Computed values

| Crystal | Space group | Case | Method | Remark | Result | observed |
|---|---|---|---|---|---|---|
| baddeleyite-type TiO2 | P21/c | - | RPBE | - | theoretical band gap 2.3 eV | TiO2 (anatase, I41/amd): band gap = 3.26 eV |
| Al6P5As | #156 | - | PW91 | - | mean electron effective mass 0.35 m_e | - |
| WNiAl3 | #107 | at 10 GPa | PBE | - | theoretical band gap 0.0 eV | - |
| Mn2CoNiGe2 | #187 | -1.5% biaxial strain in the (0001) plane | rev-vdW-DF2 | - | theoretical band gap 0.0 eV | - |
| SrMnCu9P4 | #12 | - | PBE | - | formation energy -0.2 eV/atom | - |
| CuInSSe | Cc | - | SevenNet-0 (machine-learned potential) | - | shear modulus (Hill average) 16.72 GPa; Young's modulus (Hill average) 45.34 GPa | - |
| MoN | #194 | -1% biaxial strain in the (0001) plane | LDA (VWN) | - | density of states within about 0.2 eV of the Fermi level 0.388 states/eV per atom | - |
| Na3CuI4 | #166 | - | r2SCAN+D3(BJ)-ATM | - | formation energy -1.3 eV/atom | - |
| MnNiP | #62 | - | PET-OMat-S (machine-learned potential) | - | formation energy -0.6 eV/atom | - |
| Ti3Pt3GeSi2 | P-62m | +2% biaxial strain in the (0001) plane | r2SCAN | - | volume 15 Å³/atom | - |
| HfTi2N2O | #107 | - | PBEsol | - | elastic constant C33 485.2 GPa; elastic constant C44 86.73 GPa; Poisson's ratio (Hill average) 0.282; longitudinal speed of sound in a polycrystal 7.118 km/s; transverse speed of sound in a polycrystal 3.924 km/s; elastic Debye temperature 600.1 K | - |
| CrWB2 | #38 | - | LDA | - | lattice constant a 2.974 Å; lattice constant b 3.029 Å; lattice constant c 8.111 Å; density 11.70 g/cm³; mean distance to the nearest neighbour 2.009 Å; shortest distance from B to its first shell of neighbours 1.789 Å | - |
| CaHfAs2 | R-3m | -0.5% biaxial strain in the (0001) plane | PBEsol | - | lattice constant a 3.868 Å; lattice constant c 20.26 Å; density 6.992 g/cm³; mean distance to the nearest neighbour 2.753 Å; shortest distance from Ca to its first shell of neighbours 2.902 Å; longest distance from Ca to its first shell of neighbours 2.902 Å | - |
| Cd3SiGe2N6 | #12 | - | PBEsol | - | mean electron effective mass 0.14 m_e | - |
| Cs2GeF6 | Fm-3m | - | r2SCAN+D3(BJ) | - | volume 20 Å³/atom | volume = 20.18 Å³/atom (diffraction) |
| Sn3PbSe2Te2 | #139 | -3% biaxial strain in the (001) plane | PBE+SOC | - | energy relative to the unstrained cell 23.99 meV/atom; mean in-plane stress, positive in tension -4.503 GPa | - |
| AgCl | #221 | - | GFN1-xTB (tight binding) | - | volume 19 Å³/atom | AgCl (Fm-3m): volume = 21.33 Å³/atom (diffraction) |
| delta-WN | #187 | +3% biaxial strain in the (0001) plane | PBE | - | volume 11 Å³/atom | unstrained WN (P-6m2): volume = 10.23 Å³/atom (diffraction) |
| rock-salt TiN | Fm-3m | -2% uniaxial strain along [001] | rSCAN | - | density of states within about 0.2 eV of the Fermi level 0.400 states/eV per atom; mean Fermi velocity 7.415 10⁵ m/s; energy relative to the unstrained cell 7.636 meV/atom; uniaxial stress, positive in tension -12.85 GPa | - |
| La5Fe6Co13 | #166 | - | PBE | - | lattice constant a 5.119 Å; lattice constant c 48.66 Å | - |
| Te4Se5 | #1 | -1.5% biaxial strain in the (100) plane | PBE | doubtful: the gap is so narrow that the bands may be crossed or inverted | theoretical band gap 0.1 eV | - |
| CrMn2S3 | #12 | - | MACE-MPA-0 (machine-learned potential) | - | volume 16 Å³/atom | - |
| CdTiSb2 | #156 | - | SCAN | doubtful | density of states within about 0.2 eV of the Fermi level 0.343 states/eV per atom | - |
| zincblende AlN | - | +2.4% uniaxial strain along [111], other dimensions held | PBE | - | energy relative to the unstrained cell 7.969 meV/atom; uniaxial stress, positive in tension 9.881 GPa | - |
| Pb3Hf2O7 | #139 | - | PBE | - | mean electron effective mass 0.40 m_e | - |
| ordered InSe0.5S0.5 | - | nanosheet, +1.2% biaxial strain in its plane | HSE06 | doubtful | ionization energy 6.7 eV | - |
| wurtzite HgTe | #186 | +1.5% biaxial strain in the (11-20) plane | PBE+D3(BJ) | - | volume 36 Å³/atom | unstrained HgTe (F-43m): volume = 34.01 Å³/atom (diffraction) |
| InGaP2 | R3m | +2% biaxial strain in the (0001) plane | r2SCAN+D4 | - | mean electron effective mass 0.08 m_e | InGaP2 (alloy, F-43m): electron mass = 0.092 m_e (film, optically detected cyclotron resonance) |
| LiNbO3-type LiTaO3 | - | -1% uniaxial strain along [11-20] | PBEsol | doubtful | mean electron effective mass 0.95 m_e | - |
| ordered In2S1.5Te1.5 | #71 | at 2 GPa | LDA | - | volume 24 Å³/atom | - |
| CdHgZnTe3 | #44 | +1.5% biaxial strain in the (001) plane | r2SCAN | - | mean electron effective mass 0.05 m_e | - |
| Ba2RuNbO6 | P4/mmm | -1.5% biaxial strain in the (110) plane | vdW-DF2 | - | volume 14 Å³/atom | - |